First-principles data

Task: estimate the RPBE+D3 result for In₃PAsSb (#8) (+2.4% (100) biaxial strain).
Answer: calculated band gap Eg 0.00 eV

Q: What does GFN1-xTB (tight binding) give for PbSn₂Si₅ (#35)?
A: The volume per atom is 25.6 Å³/atom.

Task: estimate the HSE06@PBE result for PbZrSr₂O₆ (#225).
Answer: calculated Eg^dir 4.433 eV

Q: What does vdW-DF2 give for TiPI (#156) (keeping the ZrPI lattice)?
A: The softest optical mode frequency at q = 0 (negative if unstable) is 71.24 1/cm.

Task: estimate the DFT-PBEsol result for InSc₂Y₃N₆ (#8) (-1% (001) biaxial strain).
Answer: volume per atom 12.8 Å³/atom

Q: What does DFT-r2SCAN give for rock-salt GeSe?
A: The volume per atom is 22.2 Å³/atom.
Experimentally, GeSe (Pnma) has a volume of 22.57 Å³/atom (diffraction).

Task: estimate the DFT-PBE result for RuTiO₄ (#65) (-1.5% (100) biaxial strain).
Answer: cell parameter a 6.580 Å, unit-cell edge length b 6.562 Å, c 2.924 Å, calculated density 5.602 g/cm3, mean nearest-neighbour distance 1.957 Å and shortest O–X distance (X in the first shell) 1.949 Å

Q: What does GFN1-xTB (tight binding) give for GeSi₂N₄ (#11) (under uniaxial strain of +2% in the [010] direction, other dimensions fixed)?
A: The orientationally averaged effective hole mass (harmonic average) is 2.094 m₀, the strain energy is 4.916 meV/atom and the σ_uniaxial (tensile > 0) is 6.556 GPa.

Task: estimate the CHGNet 0.3.0 (machine-learned potential) result for Be₂MgP₂ (#164).
Answer: Voigt–Reuss–Hill shear modulus 17.70 GPa, isotropic Young's modulus in the Voigt–Reuss–Hill (VRH) scheme 38.94 GPa, second-order elastic constant C11 62.57 GPa, second-order elastic constant C12 -11.11 GPa, second-order elastic constant C13 -7.28 GPa and second-order elastic constant C33 73.20 GPa

Task: estimate the DFT-PBEsol result for Y2AgO4 (I4/mmm) (at 4 GPa).
Answer: relative change in volume ΔV/V0 -2.664 %

Task: estimate the PET-MAD-S 1.6 (machine-learned potential) result for InAlPAs (P-4m2).
Answer: ΔEf -0.50 eV/atom

Task: estimate the DFT (LDA) result for Au₂Sc (#139).
Answer: volume per atom 17.5 Å³/atom